First-principles data

| formula | space group | case | functional | remark | result | experimental value |
|---|---|---|---|---|---|---|
| V6CN | Pm | - | r²SCAN | - | formation energy -0.6 eV per atom | - |
| AgHBrF(0 1 0) slab | Cmc21 | - | r2SCAN+rVV10 | - | surface energy 0.1 J/m² | - |
| barium titanate | P63/mmc | - | HSE | - | calculated least direct gap 3.32 eV | BaTiO3 (tetragonal, P4mm): smallest direct gap = 3.05 eV (single crystal, 298 K, from k^2 extrapolation, optical absorption edge) |
| Sn3Pt2Mg | P-4m2 | - | r²SCAN | - | bulk modulus 106 GPa | - |
| Nb5TiC3 | P31m | - | r²SCAN | - | magnetic moment 0.0 μB per atom | - |
| V3Sr5O13 | P63/m | element: V | PBEsol+U+V | - | mean U by linear response 6.21 eV; mean V to the ligands by linear response 1.87 eV; d share of the valence-band top by PBEsol+U+V 0.00 % | - |
| Si3P4 | I-42m | carriers: electrons | PBEsol, with HSE06's band energies | - | acoustic phonons' share of the electrons' resistance, to the nearest 5% 25 %; electrons' density-of-states mass on HSE06's bands 1.05 mₑ | - |
| Tm2O3 | Ia-3 | - | HSE | 4f moments left out | magnetic moment 0.0 μB per atom | - |
| IrRuFeGe(0 1 2) slab | P21/m | - | r²SCAN | - | work function 4.9 eV | - |
| potassium disilicate | I4/mcm | - | r²SCAN | - | calculated band gap 4.0 eV | - |
| vanadyl molybdate | Pnma | - | r²SCAN | - | volume 13 Å³ per atom | VMoO5 (P4/n): volume = 13.30 Å³/atom (diffraction) |
| Na5Nd4AuB6O18 | Cm | - | r²SCAN | - | shear modulus 47 GPa; Young's modulus 121 GPa | - |
| WTa2TiP4 | Pmm2 | - | r²SCAN | - | density 9.76 g/cm³; energy above competing phases 29 meV/atom; cohesive energy 6.19 eV/atom; states at Fermi level 0.11 per eV per atom | - |
| Al23LuB48 | R-3m | - | r²SCAN | - | volume 9 Å³ per atom | - |
| Co2Fe3B3(1 1 1) slab | I-42m | - | r²SCAN | - | surface energy 2.6 J/m² | - |
| Ti2VO6 | P42/mnm | - | r2SCAN+U | - | volume 10 Å³ per atom | - |
| Na2LaInPb4 | I4/mmm | - | r2SCAN+rVV10 | - | density 8.27 g/cm³; energy above competing phases 41 meV/atom; cohesive energy 3.07 eV/atom; states at Fermi level 0.50 per eV per atom | - |
| cadmium sulfide | P42/mnm | - | r²SCAN | - | binding energy of a hydrogen-like donor 35.5 meV; orbital radius of a hydrogen-like donor 23.7 Å; static permittivity that screens a point charge 8.5 | - |
| BiPbRh(1 0 0) slab | Fmmm | - | RPBE | - | adsorption energy of CO by RPBE -0.85 eV | - |
| KRh8Ga6Bi2 | P4/mmm | - | r²SCAN | - | magnetic moment 0.0 μB per atom | - |
| AuCu31O48 | R3 | - | r2SCAN+U | - | largest atomic moment 0.89 μB; magnetisation 0.00 T; lead of parallel spins over the best other order -60 meV per magnetic atom | - |
| CsGe | P-43n | - | r²SCAN | - | bulk modulus 13 GPa | - |
| PtPd3Rb8Ge4O16 | P-4 | - | r²SCAN | - | formation energy -1.5 eV per atom | - |
| RhMg4LiF12(1 1 2) slab | I41md | - | r²SCAN | may be polar | surface energy 1.0 J/m² | - |
| stannite copper zinc silicon selenide | - | - | r²SCAN | - | bulk modulus 72 GPa | - |
| TlAlO4H2 | Pc | - | r2SCAN+rVV10 | - | volume 10 Å³ per atom | - |
| palmierite-type Nb2Ba3O8 | - | - | GGA-PBEsol | - | formation energy -3.0 eV per atom | - |
| lithium iron(III) oxide | P63mc | - | HSE | - | calculated band gap 2.5 eV | - |
| AlGaMgTe4 | I-4 | - | HSE | - | calculated least direct gap 2.74 eV; calculated band gap with spin-orbit coupling 1.97 eV | - |
| PdMgTe | F-43m | - | GGA-PBEsol | - | density 6.78 g/cm³; energy above competing phases -23 meV/atom; states at Fermi level 0.07 per eV per atom | - |
| Cu2GaBTe4 | I-42m | - | r2SCAN+rVV10 | - | shear modulus 33 GPa; Young's modulus 85 GPa | - |
| Ru15NbTi16 | Fm-3m | - | r²SCAN | - | formation energy -0.8 eV per atom | - |